Computed values

Task: estimate the GGA-PBEsol result for cubic GdB6 (space group #221) (at 2.5 GPa).
Answer: highest spin magnetic moment among all atomic sites 6.614 μ_B
In the lab, GdB6 (Pm-3m) at ambient pressure shows an ordered moment of 6.9 μB (for Gd, neutron diffraction).